First-principles data

At the PBE+D3(BJ) level, trigonal HfSSe (P3m1, #156) shows a computed band gap of 0.55 eV.
At the GLLB-SC level, a sheet of MoS2 (-1.2% biaxial strain in its plane) shows a me* of 0.46 m₀.
At the GGA-PBEsol level, orthorhombic ZrNb7N8 (Cmmm, #65) shows a volume of 10.6 Å3/atom.
According to GGA-PBE, trigonal Pb2CGe (P3m1, #156) has a bulk modulus K of 48 GPa.
At the GGA-PBEsol level, orthorhombic HfNbVMoO8 (Pmmm, #47) shows a formation energy per atom of -2.53 eV/atom.
At the PBE+U level, tetragonal zirconia (ZrO2) (P42/nmc, #137) (remark: without LO-TO splitting) shows a maximum zone-center phonon frequency (no LO-TO splitting) of 627 1/cm. In the lab, ZrO2 (P42/nmc) shows a highest zone-centre phonon of 648 cm⁻¹ (tetragonal, powder, Raman spectroscopy).
At the PBE+U level, monoclinic Na4CoO3 (Cc, #9) shows a formation energy per atom of -1.49 eV/atom.
According to LDA, In4GaBP6 (Cm) has a volume of 21.4 Å3/atom.
At the GGA-PBE level, dwornikite (H2NiSO5) (-1% uniaxial strain along [001]) shows a largest on-site spin moment of 1.636 Bohr magnetons, an elastic strain energy of 0.370 meV/atom and a tension-positive uniaxial stress of -0.923 GPa.
According to PBEsol+D3(BJ), hexagonal aluminum monosulfide (AlS) (P63mc, #186) (on the lattice of GaS) has a hole conductivity effective mass (directional harmonic mean) of 0.529 m₀.
According to GGA-PBE, orthorhombic Li3PS2Se2 (Fmm2, #42) (-3% uniaxial strain along [001]) has a longest P–X distance (X = first-shell neighbor) of 2.229 angstrom and a mean ε_trans of 0.632 %.
At the PBE+U level, Tl2ZnVF7 (Ima2) shows a largest on-site spin moment of 1.900 Bohr magnetons.